{"formula": "Sb2Te3", "sg": "R-3m", "experiment": "shear modulus 18 GPa (polycrystal, 300 K, resonant ultrasound), Young's modulus 45 GPa (polycrystal, 300 K, resonant ultrasound)", "xc": "DFT-LDA", "shear modulus (Hill average) [GPa]": 26.48, "Young's modulus (Hill average) [GPa]": 65.82, "elastic constant C11 [GPa]": 85.34, "elastic constant C12 [GPa]": 22.32, "elastic constant C13 [GPa]": 29.79, "elastic constant C33 [GPa]": 54.94}
{"formula": "HgMnTe2", "sg": "P-4m2", "xc": "PET-OMat-S (machine-learned potential)", "remark": "not the ground state", "shear modulus (Hill average) [GPa]": 11.82, "Young's modulus (Hill average) [GPa]": 31.97, "elastic constant C11 [GPa]": 57.66, "elastic constant C12 [GPa]": 20.54, "elastic constant C13 [GPa]": 31.49, "elastic constant C33 [GPa]": 41.91}
{"formula": "Al4SbAs3", "sg": "P-43m", "xc": "PET-MAD-S 1.6 (machine-learned potential)", "shear modulus (Hill average) [GPa]": 36.72, "Young's modulus (Hill average) [GPa]": 91.89, "elastic constant C11 [GPa]": 94.63, "elastic constant C12 [GPa]": 45.03, "elastic constant C44 [GPa]": 47.77, "Poisson's ratio (Hill average)": 0.251}
{"formula": "TaNbN2", "sg": "P-6", "xc": "MACE-MPA-0 (machine-learned potential)", "shear modulus (Hill average) [GPa]": 95.54, "Young's modulus (Hill average) [GPa]": 262.9, "elastic constant C11 [GPa]": 468.3, "elastic constant C12 [GPa]": 312.6, "elastic constant C13 [GPa]": 263.5, "elastic constant C33 [GPa]": 573.3}
{"formula": "Zr2S3Se", "sg": "P-3m1", "xc": "MACE-MPA-0+D3(BJ) (machine-learned potential)", "shear modulus (Hill average) [GPa]": 22.80, "Young's modulus (Hill average) [GPa]": 57.60, "elastic constant C11 [GPa]": 138.6, "elastic constant C12 [GPa]": 27.20, "elastic constant C13 [GPa]": 11.80, "elastic constant C33 [GPa]": 44.27}
{"formula": "Li2BiNbO6", "sg": "R3", "xc": "MACE-MPA-0 (machine-learned potential)", "shear modulus (Hill average) [GPa]": 29.23, "Young's modulus (Hill average) [GPa]": 77.61, "elastic constant C11 [GPa]": 158.3, "elastic constant C12 [GPa]": 75.27, "elastic constant C13 [GPa]": 26.50, "elastic constant C33 [GPa]": 121.5}
{"formula": "Sr2HfPbO6", "sg": "Fm-3m", "case": "at 5 GPa", "xc": "DFT-LDA", "shear modulus (Hill average) [GPa]": 84.82, "Young's modulus (Hill average) [GPa]": 221.6, "elastic constant C11 [GPa]": 378.8, "elastic constant C12 [GPa]": 96.35, "elastic constant C44 [GPa]": 59.51}
{"formula": "Cu2GaInO4", "sg": "P-3m1", "xc": "MACE-MPA-0 (machine-learned potential)", "shear modulus (Hill average) [GPa]": 43.82, "Young's modulus (Hill average) [GPa]": 118.1, "elastic constant C11 [GPa]": 176.9, "elastic constant C12 [GPa]": 83.62, "elastic constant C13 [GPa]": 87.25, "elastic constant C33 [GPa]": 336.9}
{"formula": "L12 LuAl3", "sg": "Pm-3m", "case": "on the lattice of LuGa3", "xc": "MACE-MPA-0 (machine-learned potential)", "shear modulus (Hill average) [GPa]": 59.14, "Young's modulus (Hill average) [GPa]": 140.7, "elastic constant C11 [GPa]": 139.2, "elastic constant C12 [GPa]": 43.83, "elastic constant C44 [GPa]": 68.31, "Poisson's ratio (Hill average)": 0.190}
{"formula": "HfNbGe2", "sg": "R-3m", "xc": "PET-OMat-S (machine-learned potential)", "shear modulus (Hill average) [GPa]": 38.08, "Young's modulus (Hill average) [GPa]": 104.2, "elastic constant C11 [GPa]": 182.2, "elastic constant C12 [GPa]": 82.88, "elastic constant C13 [GPa]": 124.7, "elastic constant C33 [GPa]": 168.1}
{"formula": "Cd4MgTe5", "sg": "Imm2", "xc": "MACE-MPA-0 (machine-learned potential)", "shear modulus (Hill average) [GPa]": 11.89, "Young's modulus (Hill average) [GPa]": 31.82, "Poisson's ratio (Hill average)": 0.339, "longitudinal speed of sound in a polycrystal [km/s]": 3.099, "transverse speed of sound in a polycrystal [km/s]": 1.530, "elastic Debye temperature [K]": 154.4}
{"formula": "LaS", "sg": "Fm-3m", "case": "on the lattice of LuS", "xc": "SevenNet-l3i5 (machine-learned potential)", "shear modulus (Hill average) [GPa]": 42.17, "Young's modulus (Hill average) [GPa]": 117.7, "elastic constant C11 [GPa]": 461.8, "elastic constant C12 [GPa]": 51.57, "elastic constant C44 [GPa]": 1.02, "Poisson's ratio (Hill average)": 0.396}
{"formula": "AlN", "sg": "Fm-3m", "experiment": "AlN (P63mc): shear modulus 131 GPa (ceramic, average over several tests, plate impact tests), Young's modulus 345 GPa (bulk value), Poisson's ratio 0.25 (ceramic, 298 K)", "xc": "SevenNet-l3i5 (machine-learned potential)", "shear modulus (Hill average) [GPa]": 176.1, "Young's modulus (Hill average) [GPa]": 433.5, "elastic constant C11 [GPa]": 390.5, "elastic constant C12 [GPa]": 207.6, "elastic constant C44 [GPa]": 272.6, "Poisson's ratio (Hill average)": 0.231}
{"formula": "InGa2PAs2", "sg": "P3m1", "xc": "DFT-LDA", "shear modulus (Hill average) [GPa]": 39.07, "Young's modulus (Hill average) [GPa]": 99.07, "elastic constant C11 [GPa]": 127.4, "elastic constant C12 [GPa]": 43.88, "elastic constant C13 [GPa]": 37.78, "elastic constant C33 [GPa]": 146.6}
{"formula": "MgZnTe2", "sg": "P-4m2", "xc": "GGA-PBEsol", "shear modulus (Hill average) [GPa]": 16.13, "Young's modulus (Hill average) [GPa]": 43.01, "elastic constant C11 [GPa]": 69.77, "elastic constant C12 [GPa]": 21.75, "elastic constant C13 [GPa]": 35.74}
{"formula": "rock-salt InN", "sg": "Fm-3m", "xc": "MACE-MPA-0 (machine-learned potential)", "shear modulus (Hill average) [GPa]": 94.09, "Young's modulus (Hill average) [GPa]": 238.5, "elastic constant C11 [GPa]": 275.3, "elastic constant C12 [GPa]": 118.7, "elastic constant C44 [GPa]": 106.4}
{"formula": "InGa2P3", "sg": "P3m1", "case": "on the lattice of InGa2As3", "xc": "PET-OMAD-S (machine-learned potential)", "shear modulus (Hill average) [GPa]": 34.64, "Young's modulus (Hill average) [GPa]": 81.62, "elastic constant C11 [GPa]": 92.25, "elastic constant C12 [GPa]": 19.43, "elastic constant C13 [GPa]": 13.26, "elastic constant C33 [GPa]": 104.1}
{"formula": "Hg6S3Te2Se", "sg": "P31m", "xc": "GGA-PBE", "remark": "doubtful", "shear modulus (Hill average) [GPa]": 12.02, "Young's modulus (Hill average) [GPa]": 32.88, "elastic constant C11 [GPa]": 56.32, "elastic constant C12 [GPa]": 36.50, "elastic constant C13 [GPa]": 28.03, "elastic constant C33 [GPa]": 73.71}
{"formula": "Ca2TiSnO6", "sg": "Pmm2", "xc": "MACE-MPA-0 (machine-learned potential)", "shear modulus (Hill average) [GPa]": 35.22, "Young's modulus (Hill average) [GPa]": 94.75, "Poisson's ratio (Hill average)": 0.345, "longitudinal speed of sound in a polycrystal [km/s]": 5.849, "transverse speed of sound in a polycrystal [km/s]": 2.845, "elastic Debye temperature [K]": 403.9}
{"formula": "Fe6CoPd5", "sg": "P4/mmm", "xc": "MACE-MPA-0 (machine-learned potential)", "shear modulus (Hill average) [GPa]": 69.94, "Young's modulus (Hill average) [GPa]": 184.4, "elastic constant C11 [GPa]": 221.2, "elastic constant C12 [GPa]": 135.2, "elastic constant C13 [GPa]": 144.1, "elastic constant C33 [GPa]": 231.6}
{"formula": "zinc-blende SiGe", "xc": "r²SCAN", "shear modulus (Hill average) [GPa]": 63.12, "Young's modulus (Hill average) [GPa]": 152.2, "elastic constant C11 [GPa]": 149.4, "elastic constant C12 [GPa]": 54.36, "elastic constant C44 [GPa]": 76.33}
{"formula": "InGa2Sb3", "sg": "P63mc", "xc": "PET-OMat-S (machine-learned potential)", "shear modulus (Hill average) [GPa]": 22.60, "Young's modulus (Hill average) [GPa]": 57.08, "elastic constant C11 [GPa]": 71.57, "elastic constant C12 [GPa]": 28.96, "elastic constant C13 [GPa]": 18.14, "elastic constant C33 [GPa]": 87.84}
{"formula": "CuMnP", "sg": "P-62m", "xc": "MACE-MPA-0 (machine-learned potential)", "remark": "doubtful: it relaxed to a cell whose proportions differ from the given one's by over 8%", "shear modulus (Hill average) [GPa]": 41.24, "Young's modulus (Hill average) [GPa]": 101.7, "elastic constant C11 [GPa]": 114.7, "elastic constant C12 [GPa]": 33.80, "elastic constant C13 [GPa]": 38.63, "elastic constant C33 [GPa]": 122.2}
{"formula": "BiFeAl2O6", "sg": "R3", "xc": "PET-OMat-S (machine-learned potential)", "remark": "not the ground state", "shear modulus (Hill average) [GPa]": 86.73, "Young's modulus (Hill average) [GPa]": 221.3, "elastic constant C11 [GPa]": 324.1, "elastic constant C12 [GPa]": 132.8, "elastic constant C13 [GPa]": 77.77, "elastic constant C33 [GPa]": 272.1}